DFT results

formula, symmetry, system, measured, method, remark, result
omega-Zr, P6/mmm, -, -, revTPSS, -, density of states within about 0.2 eV of the Fermi level 0.982 states/eV per atom; mean Fermi velocity 3.320 10⁵ m/s
rhombohedral Mn2P2S3Se3, "R3, no. 146", -0.5% equibiaxial strain in (0001), "unstrained MnPS1.5Se1.5 (alloy, layered rhombohedral, MnPSe3 type, R-3): ordered moment 4.37 μB (for Mn, 15 K, neutron magnetic PDF)", vdW-DF-cx, -, largest spin moment on one atom 4.279 μB
orthorhombic HfO8Si2Ti, "Pmmm, no. 47", -1.5% equibiaxial strain in (010), -, PBEsol, -, "hole mass (harmonic mean over directions) 1.999 m_e; energy relative to the unstrained cell 9.658 meV/atom; mean in-plane stress, positive in tension -10.45 GPa"
hexagonal calcium zinc oxide (Ca2ZnO3), "P-6m2, no. 187", -, -, PBEsol, -, electron effective mass 0.34 electron masses
monoclinic tantalum pentoxide (Ta2O5), "Cm, no. 8", uniaxial strain ∥ [001]: +1.5%, unstrained Ta2O5 (Pmmm): volume 12.73 Å³/atom (diffraction), MACE-MPA-0+D3(BJ) (machine-learned potential), -, volume 13.1 Å³ per atom
tetragonal AsGa2N, "P-4m2, no. 115", -, -, PBE, -, volume 17.4 Å³ per atom
trigonal GaGe2SbTe5, "P3m1, no. 156", +0.5% equibiaxial strain in (0001), -, LDA, doubtful, density of states within about 0.2 eV of the Fermi level 0.251 states/eV per atom
PtPdGe2, P21, -, -, PBEsol, -, theoretical band gap 0.00 eV
Nb2MnCo3, P63/mmc, -, -, r2SCAN, -, density 8.716 g/cm³; mean distance to the nearest neighbour 2.493 Å; lattice constant a 4.876 Å; lattice constant c 7.727 Å; mean distance from the Mn site to its 6 nearest neighbours 2.410 Å
tetragonal tantalum trialuminide (TaAl3), "I4/mmm, no. 139", fixed NiAl3 cell, -, PBE, -, "resistivity times mean free path, ρλ (along c) 52.20 10⁻¹⁶ Ω m²; mean Fermi velocity 3.313 10⁵ m/s"
monoclinic lutetium chromium iron oxide (LuCr3Fe4O12), "C2/m, no. 12", -, -, r2SCAN, -, largest spin moment on one atom 4.030 μB
triclinic Ge4S3Sn4Te9, "P1, no. 1", uniaxial strain ∥ [100]: -1.5%, -, LDA, doubtful: it includes the strain energy of another functional's geometry, energy relative to the unstrained cell -2.284 meV/atom
TeMoO6, P4mm, -, -, PBEsol0, -, theoretical smallest direct gap 3.356 eV
tungsten molybdenum sulfide (W2MoS6), -, "2D form, ε_biax = -1% in plane", -, PBEsol, -, mean distance to the nearest neighbour 2.389 Å; height between the outermost atoms 3.158 Å; shortest distance from S to its first shell of neighbours 2.385 Å; longest distance from S to its first shell of neighbours 2.395 Å
Mo3ReS8, P-6m2, +1.6% biaxial strain in the (0001) plane, -, GFN1-xTB (tight binding), doubtful: it relaxed to a cell whose proportions differ from the given one's by over 8%, volume 18.2 Å³ per atom
half-Heusler LuNiSb, -, -, volume 20.04 Å³/atom (diffraction), LAK, -, volume 20.9 Å³ per atom